First-principles data

- Cd2 Mg2 S3 Se1 (Pmm2): DFT-r2SCAN calculated band gap 2.30 eV
- TiNb2Si2 (P4/mbm): WC electronic DOS in a window of about ±0.4 eV centered on the Fermi energy 0.397 states/eV per atom
- SrMg2Ti2O7 (Imm2), at 12 GPa: DFT-r2SCAN (remark: without LO-TO splitting) highest Γ-point phonon frequency 849 cm-1
- Mo1 Ru2 V3 (P4/mmm): DFT-r2SCAN atomic volume 13.7 Å³/atom
- BaAg2GeSSe3 (P1), +2% uniaxial strain along [100]: r2SCAN+D3(BJ) calculated band gap 0.70 eV
- PbSi7C8 (F-43m): DFT-r2SCAN atomic volume 11.2 Å³/atom
- Al2 Ba1 Se6 Si1 (P1), (010) biaxial strain, ε = -1.2%: DFT-HSE06 lowest ω$_{opt}$(Γ) (< 0 if imaginary) 46.43 cm-1
- Hg1 Se2 Zn1 (Pmc2$_1$): Stillinger-Weber (force field) atomic volume 25.3 Å³/atom
- Cd3 Mg1 Se1 Te3 (P3m1), +1.5% strain applied along the [11$\bar{2}$0] axis: DFT-HSE06 ⟨ε$_⊥$⟩ -0.505 %
- I1 Li2 Lu1 O6 (R$\bar{3}$), at p = 8 GPa: DFT-PBEsol atomic volume 10.6 Å³/atom
- Ga1 Hf1 Pt2 (P6$_3$/mmc), keeping the TiPt$_2$Ga lattice: PET-MAD-S 1.6 (machine-learned potential) lowest ω$_{opt}$(Γ) (< 0 if imaginary) 64.19 cm-1
- Ru1 Te1 Ti1 (F$\bar{4}$3m): DFT-PBEsol atomic volume 18.7 Å³/atom
- Al1 Ru3 W2 (P4/mmm), keeping the Ti$_2$Ru$_3$Al lattice: DFT-PBEsol (ρλ)_c 15.67 10⁻¹⁶ Ω m²
- Ag1 Cd1 Cu1 Ge1 S1 Se3 (P1): DFT-HSE06 electron band mass 0.11 m_e
- Co2Sn3 (P-3m1): PBEsol+DMFT largest persistent d-electron local moment in the paramagnet 0.112 μ_B, maximum short-time (τ = 0) d-shell moment 1.340 μ_B, quasiparticle mass enhancement 1/Z 1.322
- Br4 Ga1 Hg1 (P$\bar{1}$), at p = 4.5 GPa: evGW0@PBEsol calculated band gap 4.00 eV
- SrPb2Te3 (P-3m1): DFT-r2SCAN m$_h$* (harmonic average over directions) 0.268 m_e
- S1 Se2 Te2 Zn5 (R3m): PET-OMAD-S+D3(BJ) (machine-learned potential) E$_{form}$ -0.50 eV per atom
- Se3 Sr1 (P$\bar{4}$2$_1$m): DD-r2SCANH calculated band gap 2.08 eV
- silicon(IV) oxide (Ibam): DFT-r2SCAN static dielectric constant κ 4.4 [expt.: SiO2 (amorphous, vitreous silica): static permittivity 4]
- 1T-titanium(IV) selenide, +3.6% strain applied along the [11$\bar{2}$0] axis: N12-SX calculated band gap 0.00 eV [expt.: unstrained TiSe2 (1T, normal (undistorted) phase, P-3m1): band gap 0.08 eV (single crystal, ARPES)]
- C1 Ge11 (P3m1): DFT-r2SCAN (remark: without LO-TO splitting) highest Γ-point phonon frequency 616 cm-1
- Ag1 Au1 Cu2 (P4/mmm): DFT-HSE06 (remark: without LO-TO splitting) highest Γ-point phonon frequency 191 cm-1
- Ca4NPTe (Cmcm): DFT-r2SCAN (remark: without LO-TO splitting) highest Γ-point phonon frequency 502 cm-1
- brownmillerite-type Sr$_2$In$_2$O$_5$, +2% strain applied along the [001] axis: DFT-r2SCAN a-axis length 15.75 Å, unit cell dimension b 6.042 Å, cell parameter along the c axis 5.954 Å, calculated density 5.684 g/cm³, mean NN distance 2.168 Å, shortest bond length from In to its first coordination sphere 2.026 Å [expt.: Sr2In2O5 (Ima2): a = 15.84, b = 6.049, c = 5.81 Å (diffraction, on the paper's own axes)]
- tetragonal PbTiO3 (P4mm), +3.6% shear strain between [100] and [001]: DFT-HSE06 calculated lowest direct bandgap 3.888 eV
- Al3 Mg2 Rh1 (P6$_3$/mmc): PET-OMat-S (machine-learned potential) atomic volume 17.0 Å³/atom
- Al3 Cu2 (I4/mmm): DFT-PBEsol atomic volume 13.8 Å³/atom
- MgCN2 (P63/mmc), -1.2% uniaxial strain along [1-100]: DFT (LDA) calculated lowest direct bandgap 3.906 eV
- Ga1 Hf1 Zn1 Zr1 (F222): DFT-HSE06 atomic volume 18.4 Å³/atom
- Ag2 Cs2 Se1 Te1 (P4mm): SevenNet-0 (machine-learned potential) lowest ω$_{opt}$(Γ) (< 0 if imaginary) 24.90 cm-1
- Al4 As4 Ga1 N1 (I$\bar{4}$): DFT-PBEsol m$_h$* (harmonic average over directions) 0.692 m_e, Hill-averaged shear modulus G$_H$ 46.93 GPa, Young's modulus (Voigt–Reuss–Hill average) 119.5 GPa, elastic stiffness constant C$_{11}$ 139.8 GPa, elastic stiffness constant C$_{12}$ 55.23 GPa